Computed values

GFN1-xTB (tight binding) run on beta-trisilicon tetranitride, In(Si), 16.7% In doping finished: calculated widest gap near the Fermi level = 1.646 eV, calculated gap between filled and empty levels = 0.000 eV [experimental value: undoped Si3N4 (amorphous): band gap = 5.0 eV (298 K)]
DFT-HSE06 run on SrBiTe2F, two-dimensional (2D) nanosheet (remark: doubtful: the k-mesh, or the interpolation on it, may be too coarse) finished: calculated widest gap near the Fermi level = 0.935 eV, calculated gap between filled and empty levels = 0.935 eV
DFT-PBE run on aluminium arsenide, V(As)^{0}, calculated in a cell of 32 atoms finished: calculated widest gap near the Fermi level = 1.105 eV, calculated gap between filled and empty levels = 0.000 eV [experimental value: undoped AlAs (zinc blende, F-43m): band gap = 2.1 eV (photoresponse of surface barrier contact)]
HSE06@PBE run on Cd2Zn2SSe3 [Pm, No. 6], S(i)^{0}, calculated in a cell of 32 atoms finished: calculated widest gap near the Fermi level = 1.875 eV, calculated gap between filled and empty levels = 1.875 eV
SCAN run on In2GaAl2Sb5 [Cm], Hg substituting for In (site 1 of 2), 16.7% Hg finished: calculated widest gap near the Fermi level = 0.272 eV, calculated gap between filled and empty levels = 0.000 eV
PBE+D3(BJ) run on SnGe2Si3N8 [Pm], neutral Si vacancy (site 3 of 3), 28-atom cell finished: calculated widest gap near the Fermi level = 1.326 eV, calculated gap between filled and empty levels = 0.000 eV
r²SCANh run on Ga4SeS3 [P3m1, No. 156] finished: calculated widest gap near the Fermi level = 2.237 eV, calculated gap between filled and empty levels = 2.237 eV
B3LYP run on aluminium nitride, O(N), 25% O doping finished: calculated widest gap near the Fermi level = 2.753 eV, calculated gap between filled and empty levels = 0.000 eV [experimental value: undoped AlN (hexagonal, P63mc): band gap = 5.9 eV (293 K)]
DFT-r2SCAN run on lanthanum yttrium aluminum oxide (LaY2AlO6) [R3, No. 146], Bi(Y) (site 1 of 2), site fraction 1/6 finished: calculated widest gap near the Fermi level = 3.572 eV, calculated gap between filled and empty levels = 3.572 eV
DFT (LDA) run on ScSi2TaO8 [I-4m2, No. 119] finished: calculated widest gap near the Fermi level = 3.449 eV, calculated gap between filled and empty levels = 3.449 eV
HSE06@PBE run on magnesium zinc tin oxide (MgZnSn2O6) [R3, No. 146], Mg(Zn)^{0}, calculated in a cell of 40 atoms finished: calculated widest gap near the Fermi level = 3.644 eV, calculated gap between filled and empty levels = 3.644 eV
DFT-HSE06 run on hafnium zirconium titanium oxide (HfZrTi2O8) [Cm, No. 8], V(O)^{0} (site 2 of 8), calculated in a cell of 36 atoms finished: calculated widest gap near the Fermi level = 3.213 eV, calculated gap between filled and empty levels = 1.121 eV
DFT-PBEsol run on rubidium indium sulfide (Rb3InS3) [C2/m, No. 12], V(In)^{0}, calculated in a cell of 28 atoms finished: calculated widest gap near the Fermi level = 2.033 eV, calculated gap between filled and empty levels = 0.067 eV
DFT (LDA) run on gallium aluminum arsenide (Ga2AlAs3) [P21, No. 4] finished: calculated widest gap near the Fermi level = 0.747 eV, calculated gap between filled and empty levels = 0.747 eV
DFT-r2SCAN run on B1 lithium bromide, V(Li)^{0}, calculated in a cell of 54 atoms finished: calculated widest gap near the Fermi level = 5.881 eV, calculated gap between filled and empty levels = 0.000 eV [experimental value: undoped LiBr (Fm-3m): band gap = 7.6 eV]
DFT-PBE run on carborundum [I-4m2, No. 119], B(C), doped with 12.5% boron and biaxially strained by +0.5% in the (001) plane finished: calculated widest gap near the Fermi level = 0.635 eV, calculated gap between filled and empty levels = 0.000 eV [experimental value: undoped SiC (2H, P63mc): band gap = 3.3 eV (indirect)]
DFT-HSE06 run on GaAl3O6 [R3], neutral Al vacancy (site 3 of 3), 40-atom cell finished: calculated widest gap near the Fermi level = 5.362 eV, calculated gap between filled and empty levels = 0.331 eV, net spin moment of the cell = 3 μB, largest spin moment on one atom = 0.534 μB [experimental value: GaAl3O6 (alloy, R-3c): band gap = 7.88 eV (film, XPS energy-loss onset)]
PBE0@PBE run on cadmium zinc selenide (CdZnSe2) [R3m, No. 160], biaxially strained by +2% in the (0001) plane ({111} in cubic notation) finished: calculated widest gap near the Fermi level = 2.478 eV, calculated gap between filled and empty levels = 2.478 eV [experimental value: unstrained CdZnSe2 (alloy, F-43m): band gap = 2.1 eV (experimental value quoted from Adachi's 2009 compilation)]
DFT-PBE run on magnesium zinc oxide (MgZnO2) [P3m1, No. 156], Cl(O) (next to 3 Mg and 1 Zn), site fraction 1/18 finished: calculated widest gap near the Fermi level = 1.583 eV, calculated gap between filled and empty levels = 0.000 eV [experimental value: Mg0.5Zn0.5O (alloy): band gap = 4.5 eV (film, metastable solid solution)]
DFT (LDA) run on Mo2SSe2Te [P3m1, No. 156] finished: calculated widest gap near the Fermi level = 0.439 eV, calculated gap between filled and empty levels = 0.439 eV
HSE06+D4 run on Al2PAs [R3m, No. 160] finished: calculated widest gap near the Fermi level = 2.070 eV, calculated gap between filled and empty levels = 2.070 eV
DFT-HSE06 run on hafnium zirconium oxide (HfZr3O8) [P-4m2, No. 115] finished: calculated widest gap near the Fermi level = 5.763 eV, calculated gap between filled and empty levels = 5.763 eV
PBE0 run on MoSSe [P-6m2], neutral Se-on-Mo antisite (next to 6 S), 24-atom cell (remark: doubtful) finished: calculated widest gap near the Fermi level = 1.243 eV [experimental value: MoSSe (P3m1): optical gap = 1.78 eV (film, 1 layer, 0 K, photoluminescence of the neutral exciton)]
DFT-PBEsol run on Ga4Al4P7As [P3m1] finished: calculated widest gap near the Fermi level = 1.062 eV, calculated gap between filled and empty levels = 1.062 eV